Experimentally, unstrained NaScS2 (α-NaFeO2 type, R-3m) has a = 3.751, c = 19.744 Å.
Q: What does DFT-PBEsol give for NaScS2 (R-3m) (-3% uniaxial strain along [11-20])?
A: The c-axis lattice parameter is 19.81 Å, the theoretical density is 2.834 g/cc, the average nearest-neighbor distance is 2.621 Å, the min. Na–1NN distance is 2.820 Å, the distance from sodium to the furthest atom in its first coordination sphere is 2.840 Å and the avg. transverse strain εT is 0.741 %.

Q: What does DFT (r2SCAN) give for Cu5InF8 (R-3m) (remark: doubtful)?
A: The c-axis lattice parameter is 17.72 Å.

Q: What does DFT (r2SCAN) give for Zr2PbP (P63/mmc) (-1% equibiaxial strain in (10-10))?
A: The c-axis lattice parameter is 14.47 Å, the theoretical density is 8.034 g/cc, the average nearest-neighbor distance is 2.692 Å, the min. Pb–1NN distance is 3.092 Å, the distance from lead to the furthest atom in its first coordination sphere is 3.094 Å and the strain component in the direction normal to (10-10) is 1.497 %.

Task: estimate the DFT (r2SCAN) result for MgAuB4 (P6/mmm) (remark: doubtful).
Answer: c-axis lattice parameter 7.269 Å

Experiment gives unstrained LiF2H (CsCl2I type, R-3m) a = 3.003, c = 13.186 Å. Experiment gives unstrained LiF2H (R-3m) a density of 2.22 g/cm³.
Q: What does DFT-PBEsol give for LiF2H (R-3m) (+1.5% equibiaxial strain in (11-20))?
A: The c-axis lattice parameter is 13.35 Å, the theoretical density is 2.209 g/cc, the average nearest-neighbor distance is 1.368 Å, the min. F–1NN distance is 1.148 Å, the distance from fluorine to the furthest atom in its first coordination sphere is 1.148 Å and the strain component in the direction normal to (11-20) is -1.003 %.

Q: What does DFT (r2SCAN) give for Si5CSn4 (R3m) (+0.5% equibiaxial strain in (11-20))?
A: The c-axis lattice parameter is 50.11 Å, the theoretical density is 4.403 g/cc, the average nearest-neighbor distance is 2.411 Å, the min. Sn–1NN distance is 2.216 Å, the distance from tin to the furthest atom in its first coordination sphere is 2.617 Å and the strain component in the direction normal to (11-20) is -0.291 %.

Task: estimate the HSE06+D3 result for AuS2Cl (C2221) (remark: doubtful: two programs disagree under rev-vdW-DF2).
Answer: c-axis lattice parameter 4.492 Å

Task: estimate the DFT (r2SCAN) result for YPd5Al4 (P4/mmm) (uniaxial strain ε = +1.5% along [100]).
Answer: c-axis lattice parameter 15.92 Å, theoretical density 7.795 g/cc, average nearest-neighbor distance 2.670 Å, min. Pd–1NN distance 2.606 Å and distance from palladium to the furthest atom in its first coordination sphere 3.155 Å

Q: What does hybrid DFT (HSE06) give for Cs3MoO3H3 (R3) (+2% uniaxial strain along [1-100]) (remark: doubtful: the cell's symmetry or starting geometry may have kept it from a lower structure)?
A: The c-axis lattice parameter is 16.22 Å, the min. Cs–1NN distance is 2.899 Å, the distance from cesium to the furthest atom in its first coordination sphere is 3.357 Å and the avg. transverse strain εT is -0.634 %.

Task: estimate the DFT (r2SCAN) result for Ta4AlW5 (P4/mmm) (+2.4% equibiaxial strain in (100)).
Answer: c-axis lattice parameter 15.76 Å, theoretical density 16.39 g/cc, average nearest-neighbor distance 2.789 Å, min. Al–1NN distance 2.701 Å, distance from aluminum to the furthest atom in its first coordination sphere 3.356 Å and strain component in the direction normal to (100) -2.360 %

Task: estimate the DFT (r2SCAN) result for Co4Ag3 (R-3m) (-0.75% uniaxial strain along [11-20]).
Answer: c-axis lattice parameter 46.34 Å, theoretical density 9.716 g/cc, average nearest-neighbor distance 2.504 Å, min. Ag–1NN distance 2.659 Å, distance from silver to the furthest atom in its first coordination sphere 2.973 Å and avg. transverse strain εT 0.247 %

Task: estimate the DFT (r2SCAN) result for SrCd2InGe (I4mm) (remark: doubtful).
Answer: c-axis lattice parameter 12.06 Å

Task: estimate the DFT (r2SCAN) result for WCo2Al3 (P4/mmm) (remark: doubtful).
Answer: c-axis lattice parameter 9.822 Å

Q: What does DFT (r2SCAN) give for CoPt2Ni9 (P4/mmm) (uniaxial strain ε = +0.8% along [100])?
A: The c-axis lattice parameter is 10.59 Å, the theoretical density is 11.75 g/cc, the average nearest-neighbor distance is 2.495 Å, the min. Pt–1NN distance is 2.552 Å, the distance from platinum to the furthest atom in its first coordination sphere is 2.579 Å and the avg. transverse strain εT is -0.288 %.

Task: estimate the DFT (r2SCAN) result for MgCuZn2Se4 (I-42m) (uniaxial strain ε = -2% along [100]).
Answer: c-axis lattice parameter 11.62 Å, theoretical density 4.835 g/cc, average nearest-neighbor distance 2.431 Å, min. Cu–1NN distance 2.398 Å, distance from copper to the furthest atom in its first coordination sphere 2.398 Å and avg. transverse strain εT 0.911 %

Experiment gives unstrained Cu2CdSiTe4 (stannite, I-42m) a density of 5.86 g/cm³ (300 K, X-ray). Experiment gives unstrained Cu2CdSiTe4 (tetragonal, I-42m) a = 6.12, c = 11.79 Å.
Q: What does hybrid DFT (HSE06) give for stannite Cu2CdSiTe4 (I-42m) (-1.5% equibiaxial strain in (100))?
A: The c-axis lattice parameter is 11.72 Å, the theoretical density is 5.791 g/cc, the average nearest-neighbor distance is 2.582 Å, the min. Cu–1NN distance is 2.582 Å and the distance from copper to the furthest atom in its first coordination sphere is 2.584 Å.

Q: What does DFT (r2SCAN) give for GaAl4N2P3 (R3m) (-1.6% equibiaxial strain in (10-10))?
A: The c-axis lattice parameter is 43.47 Å, the theoretical density is 3.099 g/cc, the average nearest-neighbor distance is 2.085 Å, the min. N–1NN distance is 1.851 Å, the distance from nitrogen to the furthest atom in its first coordination sphere is 2.183 Å and the strain component in the direction normal to (10-10) is 1.310 %.

Q: What does DFT-PBEsol give for HoPo (I4/mmm)?
A: The c-axis lattice parameter is 6.342 Å, the theoretical density is 9.669 g/cc, the average nearest-neighbor distance is 3.171 Å and the min. Ho–1NN distance is 3.171 Å.

Measurements on C2H9N11O8 (C2/c) find a = 11.892, b = 8.131, c = 13.038 Å (295 K, X-ray diffraction, on the paper's own axes).
Q: What does r2SCAN+D3(BJ) give for C2H9N11O8 (C2/c) (at 1 GPa) (remark: doubtful: two programs disagree under rVV10)?
A: The c-axis lattice parameter is 12.34 Å.

Task: estimate the DFT (r2SCAN) result for Tl2Se (P-3m1) (remark: doubtful).
Answer: c-axis lattice parameter 5.809 Å

Task: estimate the DFT (r2SCAN) result for Pb5STe4 (R-3m) (+1.5% equibiaxial strain in (11-20)).
Answer: c-axis lattice parameter 56.38 Å, theoretical density 7.775 g/cc, average nearest-neighbor distance 3.191 Å, min. S–1NN distance 3.039 Å, distance from sulfur to the furthest atom in its first coordination sphere 3.137 Å and strain component in the direction normal to (11-20) -1.076 %

Task: estimate the hybrid DFT (HSE06) result for KBa2O6I (R-3) (+1.6% uniaxial strain along [11-20]) (remark: doubtful: the cells may differ in a second way, such as a distortion that only some of them made, so their differences needn't come from the stated change).
Answer: c-axis lattice parameter 14.67 Å, min. Ba–1NN distance 2.715 Å, distance from barium to the furthest atom in its first coordination sphere 3.445 Å and avg. transverse strain εT -0.498 %

Measurements on CO2 (solid, Pa-3) find a density of 1.6 g/cm³.
Q: What does HSE06+D3 give for CO2-III (Cmce)?
A: The c-axis lattice parameter is 6.561 Å, the theoretical density is 1.605 g/cc, the average nearest-neighbor distance is 1.162 Å, the min. C–1NN distance is 1.162 Å and the distance from carbon to the furthest atom in its first coordination sphere is 1.162 Å.

Task: estimate the DFT (r2SCAN) result for Cr4Ru (I4/m) (-2% equibiaxial strain in (100)).
Answer: c-axis lattice parameter 2.791 Å, theoretical density 8.907 g/cc, average nearest-neighbor distance 2.404 Å, min. Ru–1NN distance 2.520 Å, distance from ruthenium to the furthest atom in its first coordination sphere 2.813 Å and strain component in the direction normal to (100) 1.988 %